{"formula": "rhombohedral In₂CTe", "sg": "No. 160", "case": "(112̄0) surface plane, slab thickness = 8.0 Å", "xc": "DFT (r2SCAN)", "conduction band minimum below the vacuum level [eV]": 4.23}
{"formula": "cubic Ge₃C₅", "sg": "No. 215", "case": "arsenic on the germanium site, substitution level 1/24", "xc": "DFT (LDA)", "theoretical largest eigenvalue gap in the neighborhood of the Fermi level [eV]": 1.136, "theoretical occupied-unoccupied gap [eV]": 0.000}
{"formula": "trigonal LuLaO₃", "sg": "No. 156", "expt.": "LuLaO3 (perovskite, Pnma): optical gap = 5.6 eV", "xc": "HSE06@PBE", "theoretical lowest direct band-gap energy E_dir [eV]": 6.300}
{"formula": "tetragonal Fe₂PBr", "sg": "No. 99", "case": "2D form, 2-layer", "xc": "DFT (LDA)", "mean density of states in a window of roughly ±0.2 eV centred on EF [states/eV per atom]": 0.717, "degree of spin polarisation around EF [%]": -20.91, "highest spin moment of any atom [Bohr magnetons]": 2.291}
{"formula": "tetragonal VS₂", "sg": "No. 136", "case": "(1 0 0) surface plane, slab thickness = 8.5 Å", "xc": "DFT-PBEsol", "work function φ [eV]": 5.69}
{"formula": "sinoite (Si₂N₂O)", "case": "(1 1 0) surface plane, slab thickness = 14.1 Å", "xc": "DFT-PBEsol", "surface energy [J/m^2]": 1.95}
{"formula": "ZrPtSi2", "sg": "Pmn21", "case": "Zn substituting for Pt, 1 in 8", "xc": "DFT-PBEsol", "unit cell dimension a [Å]": 4.092, "b-axis length [Å]": 5.726, "c [Å]": 5.280, "average distance from the impurity site to the 7 nearest atoms [Å]": 2.636, "relative variation of the volume per atom [%]": 0.026}
{"formula": "BiSbBr6", "sg": "R3", "case": "sheet, 1 layer", "xc": "PBE+D3(BJ)", "cleavage energy [J/m^2]": 0.18}
{"formula": "In3GaSe4", "case": "sheet", "xc": "DFT-PBEsol", "unit cell dimension a [Å]": 3.921, "b-axis length [Å]": 6.803, "vertical height h between the lowest and highest atoms [Å]": 5.329}
{"formula": "cubic Ge₅C₃", "sg": "No. 215", "xc": "DFT (LDA)", "G_Hill [GPa]": 114.2, "Hill-averaged Young's modulus [GPa]": 271.9, "maximum zone-centre vibrational frequency of the computational cell [cm^-1]": 624.9, "alloy formation energy referenced to the Fd3̄m phases of carbon and germanium [meV per atom]": 607.5, "Poisson's ratio (Voigt–Reuss–Hill average)": 0.191, "empirically predicted hardness HV [GPa]": 17.24}
{"formula": "hexagonal Ru₃Mo", "sg": "No. 194", "case": "neutral molybdenum vacancy, simulation box of 24 atoms", "xc": "DFT-PBEsol", "mean density of states in a window of roughly ±0.4 eV centred on EF [states/eV per atom]": 1.021}
{"formula": "zinc-blende GaN", "sg": "F-43m", "case": "(110) surface, 6.4 Å film", "expt.": "GaN (P63mc): ionisation energy = 7.5 eV (p-type; sum of electron affinity and band gap)", "xc": "BLYP", "IP [eV]": 5.61}
{"formula": "orthorhombic Zn₂Cu₃", "sg": "No. 71", "case": "(0 0 1) surface plane, slab thickness = 13.3 Å", "xc": "DFT-PBE", "average distance from each atom to its closest neighbor [Å]": 2.563, "vertical distance between the film's topmost and bottommost nuclei [Å]": 11.77, "minimum atomic pair distance r_min [Å]": 2.510}
{"formula": "diamond (C)", "case": "(1 1 0) surface plane, d_slab = 5.0 Å, hydrogen termination", "xc": "HSE06@PBE", "conduction band minimum below the vacuum level [eV]": 0.93}
{"formula": "vacancy-ordered double perovskite Cs2SnCl6", "sg": "Fm-3m", "case": "neutral Sn interstitial, 36-atom cell", "xc": "DFT-PBE", "remark": "doubtful: the moment doesn't fit the electron count, so bands are partly filled on this k-mesh", "net magnetic moment of the simulation cell (spin only) [Bohr magnetons]": 1, "highest spin moment of any atom [Bohr magnetons]": 0.102}
{"formula": "hexagonal GaTe", "sg": "P63/mmc", "expt.": "a = 4.06, c = 16.96 Å (GaS type); GaTe (monoclinic, C2/m): density = 5.44 g/cm³", "xc": "PBE+D3(BJ)", "unit cell dimension a [Å]": 4.075, "c [Å]": 16.65, "mass per unit volume [g/cm³]": 5.475, "average distance from each atom to its closest neighbor [Å]": 2.560, "average spacing between neighboring layers [Å]": 8.323}
{"formula": "orthorhombic KO₄Cl", "case": "(0 0 1) surface plane, slab thickness = 7.3 Å", "xc": "HSE06@PBE", "conduction band minimum below the vacuum level [eV]": 1.24}
{"formula": "monoclinic ordered Ge₀.₅Si₀.₅O₂", "sg": "No. 4", "case": "neutral oxygen vacancy (site 1 of 4), simulation box of 24 atoms", "xc": "DFT-PBEsol", "theoretical largest eigenvalue gap in the neighborhood of the Fermi level [eV]": 3.912, "theoretical occupied-unoccupied gap [eV]": 3.912}
{"formula": "monoclinic PtSnSe₄", "sg": "No. 10", "case": "2D form, 2-layer", "xc": "r2SCAN+rVV10", "IP [eV]": 5.79}
{"formula": "trigonal VNb₃Se₄Te₄", "sg": "No. 156", "xc": "LDA (VWN)", "mean density of states in a window of roughly ±0.4 eV centred on EF [states/eV per atom]": 0.778, "degree of spin polarisation around EF [%]": -0.96, "highest spin moment of any atom [Bohr magnetons]": 0.199}
{"formula": "Cd6S3TeSe2", "sg": "P31m", "xc": "DFT (r2SCAN)", "directionally averaged hole effective mass (harmonic mean) [m₀]": 0.302}
{"formula": "trigonal ordered Cd₀.₅Mg₀.₅Te", "sg": "No. 156", "case": "neutral tellurium vacancy (next to 3 Cd and 1 Mg), simulation box of 36 atoms", "xc": "DFT-PBEsol", "average outward breathing displacement of the defect's nearest neighbours [Å]": -0.167, "greatest distance moved by any host atom [Å]": 1.423}
{"formula": "monoclinic AlGa₃N₃P", "sg": "No. 8", "case": "zinc on the gallium site (site 3 of 3), 8.33% Zn doping", "xc": "DFT (r2SCAN)", "theoretical occupied-unoccupied gap [eV]": 0.000}
{"formula": "γ-GaSe", "case": "2D form, 1-layer slab", "expt.": "GaSe (R3m): band gap = 2.3 eV (film, doped, 3 layers, 77 K, Scanning tunnelling spectroscopy)", "xc": "HSE06@PBE", "theoretical lowest direct band-gap energy E_dir [eV]": 2.956}